Relaxed structures from a DFT study of Ba on Zr's site in PbZrO3 (Pbam)

They can include metastable forms and reference structures, such as a clean host or a free molecule. Learned potentials proposed many of the starting structures, and made any amorphous part.

A periodic cell (48 O, 16 Pb and 16 Zr atoms), relaxed in DD-RSH-CAM:
80
Lattice="-5.9157 0 8.2202 5.9157 0 8.2202 0 11.8259 0" pbc="T T T"
Zr 1.403 4.478 2.024
Zr -1.401 7.352 2.02
O -0.01 11.82 1.994
O 0.184 2.867 2.172
O 0 5.914 2.175
O -0.186 8.965 2.16
Pb -1.844 4.359 3.89
Pb 1.847 7.483 3.901
Pb 1.13 1.801 4.029
Pb -1.129 10.048 3.995
O -1.258 1.544 4.13
O 1.681 4.181 4.129
O -1.668 7.649 4.127
O 1.261 10.281 4.123
Zr -1.557 1.443 6.131
Zr 4.363 1.435 6.131
O -2.954 5.915 6.061
O 0.006 5.921 6.148
O 2.96 5.917 6.056
Zr -4.358 10.388 6.129
Zr 1.555 10.389 6.13
O 0.233 2.8 6.193
Zr 1.434 4.534 6.16
Zr -1.432 7.302 6.154
O -0.221 9.03 6.211
O 2.957 0.005 6.268
O -2.785 3.04 6.301
O 3.148 3.053 6.285
O -3.131 8.787 6.298
O 2.78 8.782 6.284
O -2.953 11.824 6.279
O 0.003 0.004 6.472
Pb -4.801 1.577 7.99
Pb 1.12 1.556 7.989
Pb -1.119 10.253 7.994
Pb 4.804 10.258 8
Pb -1.823 4.112 8.148
Pb 4.107 4.11 8.124
Pb -4.091 7.716 8.138
Pb 1.821 7.723 8.13
O -1.275 1.718 8.24
O 4.631 1.72 8.244
O -4.211 4.393 8.239
O 1.709 4.396 8.233
O -1.703 7.443 8.237
O 4.212 7.447 8.234
O -4.635 10.111 8.239
O 1.292 10.117 8.242
O 0.011 0.013 10.217
Zr 1.406 4.476 10.237
Zr -1.4 7.351 10.238
O -2.954 0.004 10.268
O 2.961 0 10.283
Zr -1.522 1.386 10.266
Zr 4.393 1.388 10.271
O -2.722 3.123 10.286
O 3.186 3.116 10.304
O -3.189 8.715 10.296
O 2.732 8.712 10.299
Zr -4.389 10.449 10.265
Zr 1.524 10.444 10.268
O 0.187 2.87 10.384
O 0.014 5.926 10.383
O -0.183 8.969 10.382
O -2.956 5.919 10.6
O 2.96 5.913 10.608
Pb -1.846 4.344 12.132
Pb 1.847 7.475 12.115
Pb 1.141 1.797 12.221
Pb -1.13 10.023 12.237
O -1.26 1.56 12.346
O 1.675 4.183 12.349
O -1.667 7.653 12.348
O 1.264 10.275 12.347
O 0.225 2.807 14.433
Zr 1.438 4.532 14.375
O 0 5.912 14.374
Zr -1.43 7.299 14.378
O -0.226 9.031 14.418
O 0.006 0.006 14.697
